DFT-PBE predicts that silver metaphosphate in I-4m2 has an atomic volume of 29 Å^3/atom. As measured, AgPO3 (P21/c) has a volume of 13.24 Å³/atom (293 K, diffraction).
DFT-r2SCAN predicts that K₂LiCuF₆ in Fm-3m has a ρ_calc of 3.54 g/cm^3, an energy relative to competing phases of -40 meV/atom and an atomization energy per atom of 3.88 eV per atom.
DFT-r2SCAN gives calcium disilicide in P6₃/mmc a ρ_calc of 2.52 g/cm^3, an energy relative to competing phases of 77 meV/atom, an atomization energy per atom of 4.16 eV per atom and a density of states at the Fermi energy of 0.29 per eV per atom. As measured, CaSi2 (R-3m) has a density of 2.5 g/cm³ (298 K).
DFT-r2SCAN gives Zn2PdO3 in P2/m a G of 38 GPa and a Young modulus of 103 GPa.
DFT-r2SCAN gives Ba₂TaAg₃P₄ in P4₂/nnm a bulk modulus of 60 GPa.
r²SCAN+rVV10 predicts that CsTl₂BiBr₆ in P2₁ has a magnetic moment per atom of 0.0 Bohr magnetons per atom.
DFT-r2SCAN gives KNaCd2H6 in R32 a magnetic moment per atom of 0.0 Bohr magnetons per atom.
DFT-r2SCAN gives CaPd₂Cd in Cmcm a G of 15 GPa and a Young modulus of 41 GPa.